At the DFT (PBEsol) level, NbWRuCu5 [Pmm2] (remark: doubtful: the average over energy may be far from the value at the Fermi level itself, and can even change the other way) shows a density of states within about 0.2 eV of the Fermi level of 1.027 states/eV per atom.

According to SevenNet-0 (machine-learned potential), BaCu2O2 [I41/amd] has a volume of 17 Å³ per atom. In the lab, BaCu2O2 (I41/amd) shows a volume of 16.48 Å³/atom (diffraction).

At the SCAN+rVV10 level, RhLi7 [Fm-3m] shows a density of states within about 0.2 eV of the Fermi level of 0.378 states/eV per atom.

At the DFT (PBEsol) level, BeZnSi2P4 [C2] shows a volume of 18 Å³ per atom.